Calculated properties

| Crystal | Symmetry | System | observed | Method | Remark | Highest-frequency Γ mode without LO–TO splitting [cm⁻¹] |
|---|---|---|---|---|---|---|
| monoclinic SnF3 | C2/m, No. 12 | - | - | HSE06+D3 | without LO-TO splitting | 533 |
| tetragonal Ba3PtO4 | I4/mmm, No. 139 | biaxially strained by +0.5% in the (001) plane | - | r²SCAN | without LO-TO splitting | 612 |
| trigonal PbZrP2O8 | P-3m1, No. 164 | cell parameters taken from BaZrP2O8 | - | r²SCAN | without LO-TO splitting | 1177 |
| orthorhombic BaMoO4 | Cmcm, No. 63 | - | BaMoO4 (I41/a): highest zone-centre phonon = 892 cm⁻¹ (spontaneous Raman) | PBEsol | without LO-TO splitting | 897 |
| tetragonal Au3Zn | P4/mmm, No. 123 | - | - | BEEF-vdW | without LO-TO splitting | 145 |
| rhombohedral Ti3Mo2 | R-3m, No. 166 | under biaxial strain of +2% in the (0001) plane, other dimensions fixed | - | EAM (force field) | without LO-TO splitting | 297 |
| trigonal CaScCu2Si2 | P-3m1, No. 164 | cell parameters taken from CaScCu2Ge2 | - | r²SCAN | without LO-TO splitting | 310 |
| In4AsPSb2 | I-4 | - | - | MACE-MPA-0+D3(BJ) (machine-learned potential) | without LO-TO splitting | 310 |